Computed values

Crystal & Symmetry & Case & experiment & Method & Remark & Result \\
\hline
orthorhombic ordered Si$_{0.5}$Ge$_{0.5}$ & Pmma & +2.4% (100) biaxial strain & Si0.5Ge0.5 (diamond-type random alloy, Fd-3m): highest zone-centre phonon = 490 cm⁻¹ (film, 300 K, Raman scattering) & WC & without LO-TO splitting & highest phonon wavenumber at q = 0 (without LO–TO splitting) 471 1/cm \\
monoclinic ordered Sn$_{0.5}$Ge$_{0.25}$Si$_{0.25}$ & C2/m & - & - & PBE & - & cell volume per atom 29 Å^3/atom \\
BaCaSb4 & Pm & -2% biaxial strain in the (100) plane & - & PET-OMAD-S (machine-learned potential) & - & strain-induced change in total energy 4.758 meV/atom; half-trace of the in-plane stress tensor (compression negative) -1.222 GPa \\
tetragonal Ta$_2$Be & I4/mcm & - & - & PBE & doubtful: it includes the strain energy of another functional's geometry & formation enthalpy -0.2 eV/atom \\
orthorhombic Re$_2$AlB$_2$ & Cmmm & - & - & SevenNet-l3i5 (machine-learned potential) & - & bulk modulus B$_0$ 179 GPa \\
orthorhombic NbMo & Cmmm & - & - & LAK & - & electronic density of states near the Fermi level (within about 0.2 eV) 0.706 states/eV per atom; average v$_F$ 6.779 10⁵ m/s; energy relative to the Cmm2 phase -15.04 meV/atom \\
cubic yttrium dialuminide & Fd$\bar{3}$m & - & Debye temperature = 473 K (MgCu2 type, calorimetric, specific heat) & PBE & - & ν (Hill average) 0.201; longitudinal sound velocity v$_l$ (polycrystalline) 6.408 km s⁻¹; transverse elastic wave velocity in the polycrystal 3.921 km s⁻¹; Debye temperature Θ$_D$ from the average sound velocity 472.1 K \\
orthorhombic ordered Sn$_{0.125}$Si$_{0.375}$Ge$_{0.5}$ & Amm2 & - & - & GFN1-xTB (tight binding) & - & lowest zone-center optical phonon frequency (negative if imaginary) 35.11 1/cm \\
orthorhombic MoAg & Cmmm & -1.6% (100) biaxial strain & - & PBEsol & doubtful & strain-induced change in total energy 1.138 meV/atom \\
monoclinic ZrSnS$_4$ & P2/m & - & - & LDA & without LO-TO splitting & highest phonon wavenumber at q = 0 (without LO–TO splitting) 335 1/cm \\
MnFePd3Ni3 & P-4m2 & +1% biaxial strain in the (001) plane & - & PBEsol & - & magnetic moment per atom 1.2 μB per atom \\
rhombohedral Y$_4$AgHg$_2$In & R$\bar{3}$m & - & - & PET-OMat-S (machine-learned potential) & - & formation enthalpy -0.5 eV/atom \\
trigonal PbSi$_3$C$_2$Ge$_2$ & P3m1 & - & - & r²SCAN+rVV10 & doubtful: it includes the strain energy of another functional's geometry & formation enthalpy 0.3 eV/atom \\
trigonal HfMoNbS$_6$ & P3m1 & - & - & LDA & - & electronic density of states near the Fermi level (within about 0.2 eV) 0.404 states/eV per atom \\
cubic TaRu & Pm$\bar{3}$m & using the ZrRu cell parameters & - & PBE & without LO-TO splitting & highest phonon wavenumber at q = 0 (without LO–TO splitting) 90 1/cm \\
MoN & P63/mmc & +1.5% biaxial strain in the (0001) plane & - & AM05 & - & electronic density of states near the Fermi level (within about 0.2 eV) 0.412 states/eV per atom \\